BLYP predicts that FeCo3PtNi3 (space group P4mm) (-1% uniaxial strain along [001]) has a density of states within about 0.2 eV of the Fermi level of 1.038 states/eV per atom, a spin polarisation near the Fermi level of -65.69 % and a largest spin moment on one atom of 2.719 μB.
In experiments on ZrB2 (P6/mmm), the volume is 10.18 Å³/atom (diffraction). AM05 gives AlB2-type ZrB2 (space group P6/mmm) a volume of 10 Å³/atom.
DFT (LDA) gives GeSnO4 (space group F-43m) a mean electron mass of 0.28 m_e.
DFT-PBEsol gives BaSrTi2O6 (space group Cm) a mean electron mass of 0.77 m_e.
PET-OMat-S (machine-learned potential) predicts that cubic WO3 ((001) biaxial strain, ε = +1.5%) has an energy relative to the unstrained cell of 11.97 meV/atom and a mean in-plane stress, positive in tension of 8.716 GPa.
DFT (LDA) predicts that Cd2SSe (space group P-4m2) has a theoretical band gap of 0.6 eV.
DFT-r2SCAN gives Pd4GeSi3 (space group Pm) (-3% biaxial strain in the (010) plane, other dimensions held) a mean distance to the nearest neighbour of 2.411 Å, a shortest distance from Pd to its first shell of neighbours of 2.396 Å and a longest distance from Pd to its first shell of neighbours of 2.891 Å.
DFT-PBEsol predicts that HfMoN2 (space group P-6m2) (remark: without LO-TO splitting) has a top optical phonon of 611 cm-1.